Calculated properties

1. W2GaLiO8 in P2/c: DFT-r2SCAN volume 11 Å³ per atom
2. Zn4B6O12Te in I-43m: DFT-r2SCAN volume 10 Å³ per atom
3. BaMoO4 (barium molybdate(VI)) in Pnma: DFT-r2SCAN volume 17 Å³ per atom [lab value: BaMoO4 (I41/a): volume 16.67 Å³/atom (298 K, diffraction)]
4. CrLa3N5 in I4/mcm: DFT-r2SCAN volume 15 Å³ per atom
5. Y3La5O12 in I2_12_12_1: DFT-r2SCAN volume 17 Å³ per atom
6. AgOCN (silver(I) cyanate) in P2_1/m: r2SCAN+rVV10 volume 14 Å³ per atom [lab value: volume 14.89 Å³/atom (diffraction)]
7. ferroelectric tin hexathiohypodiphosphate: r2SCAN+rVV10 volume 23 Å³ per atom [lab value: volume 22.86 Å³/atom (diffraction)]
8. V2ScO4 in I4_1/amd: DFT-r2SCAN volume 11 Å³ per atom
9. BaGa4O7 in P63/m: DFT-r2SCAN volume 13 Å³ per atom
10. Zn2In2S5 in P63mc: r2SCAN+rVV10 volume 22 Å³ per atom [lab value: Zn2In2S5 (R3m): volume 22.00 Å³/atom (diffraction)]
11. Sc3Ir4Sn in R-3m: DFT-r2SCAN volume 17 Å³ per atom
12. Al22GdO34 in P-1: DFT-r2SCAN volume 11 Å³ per atom
13. WCuBa2O6 in I4/mmm: DFT-r2SCAN volume 13 Å³ per atom [lab value: WCuBa2O6 (I4/m): volume 13.37 Å³/atom (diffraction)]
14. orthorhombic yttrium nickelate: DFT-r2SCAN volume 10 Å³ per atom
15. pseudocubic Si3P4 in P-43m: DFT-r2SCAN volume 19 Å³ per atom
16. Sc2TiO5 in Cmcm: DFT-r2SCAN volume 12 Å³ per atom